Simulation summary

When Sc4PdPt2Ga in R-3m (-1.5% uniaxial strain along [0001]) is calculated with HSE06, the average volume per atom is 18.0 A^3/atom.

We ran PBEsol on LuCu2O4 in I41/a (+1% uniaxial strain along [001]) and found that its average volume per atom is 10.5 A^3/atom.

When Ag2B2S3Se in C2 (C2 order with 46% unlike pairs) is calculated with PET-OMat-S+D3(BJ) (machine-learned potential), the average volume per atom is 16.3 A^3/atom.

We ran PBEsol on Cd3SSeTe in Imm2 and found that its average volume per atom is 23.0 A^3/atom.

When NiAg2Mn2O6 in R3 (at 4 GPa) is calculated with r2SCAN, the average volume per atom is 11.1 A^3/atom.

We ran PET-OMAD-S (machine-learned potential) on Sc2Au2Zn3 in C2/m and found that its average volume per atom is 17.2 A^3/atom.

We ran PET-OMat-S (machine-learned potential) on Ti2FeCu9 in P4/mmm and found that its average volume per atom is 12.8 A^3/atom.

When TiMo4 in C2/m is calculated with r2SCAN, the average volume per atom is 15.7 A^3/atom.

We ran PET-OMat-S (machine-learned potential) on Hf2Ni4ZnGa in P-3m1 (-1.6% uniaxial strain along [1-100]) and found that its average volume per atom is 14.3 A^3/atom.

We ran r2SCAN on MnFe8Pt2Pd in Amm2 (remark: not the ground state) and found that its average volume per atom is 13.3 A^3/atom.

We ran PBEsol on Mn2FeSi in I4/mmm (remark: doubtful) and found that its average volume per atom is 10.7 A^3/atom.

We ran rev-vdW-DF2 on HfSn2Te6 in C2/m and found that its average volume per atom is 31.2 A^3/atom.

When MoC in F-43m is calculated with OFR2, the average volume per atom is 12.7 A^3/atom.

When hcp Ru (-1.5% uniaxial strain along [11-20]) is calculated with LDA, the average volume per atom is 12.9 A^3/atom. Measurements on unstrained Ru (P63/mmc) find a volume of 13.57 Å³/atom (diffraction).

When Sc3FeS6 in R-3 is calculated with r2SCAN, the average volume per atom is 20.7 A^3/atom.

When Ga4B3As7 in R3 is calculated with PBEsol, the average volume per atom is 18.3 A^3/atom.

When PdNi2In in P4/mmm (+2% biaxial strain in the (001) plane) is calculated with PBEsol, the average volume per atom is 13.7 A^3/atom.

We ran HSE06 on BaPb4Se5 in Immm and found that its average volume per atom is 30.7 A^3/atom.

We ran MACE-MPA-0 (machine-learned potential) on Co3Al2 in R-3m and found that its average volume per atom is 12.7 A^3/atom.

When Ga5Al2P4Sb3 in R3m (+2.4% biaxial strain in the (10-10) plane) is calculated with r2SCAN, the average volume per atom is 24.8 A^3/atom.

We ran MACE-MPA-0 (machine-learned potential) on Mg2TiO4 in Imma and found that its average volume per atom is 11.1 A^3/atom.

When Cd3ZnO4 in Cmmm is calculated with r2SCAN, the average volume per atom is 12.4 A^3/atom.

When Sn7C6Si in R3m is calculated with r2SCAN, the average volume per atom is 18.8 A^3/atom.

When Ca2Ni3As in R-3m is calculated with vdW-DF2, the average volume per atom is 17.6 A^3/atom.

We ran PBEsol on Zr2TiCo3Cu6 in Fmmm and found that its average volume per atom is 12.7 A^3/atom.

We ran PBEsol on MgCdCoAs2O8 in P1 (+1.6% biaxial strain in the (001) plane) and found that its average volume per atom is 13.0 A^3/atom.

When HfZr7 in Immm (-1.2% biaxial strain in the (100) plane) is calculated with PET-OMAD-S (machine-learned potential), the average volume per atom is 21.8 A^3/atom.

When Cs2HfBr5I in I4mm (+1% biaxial strain in the (110) plane) is calculated with HSE06, the average volume per atom is 40.5 A^3/atom.

When CaIn2 in P63/mmc (+4.5% biaxial strain in the (11-20) plane) is calculated with PET-OMat-S (machine-learned potential), the average volume per atom is 29.5 A^3/atom.

When In5Ga2AlN8 in P3m1 is calculated with r2SCAN, the average volume per atom is 13.9 A^3/atom.

When YFe2GeP in I4mm (-1.2% uniaxial strain along [110]) is calculated with PBEsol, the average volume per atom is 14.3 A^3/atom.

When VIr2 in Cmcm is calculated with PBEsol, the average volume per atom is 13.6 A^3/atom.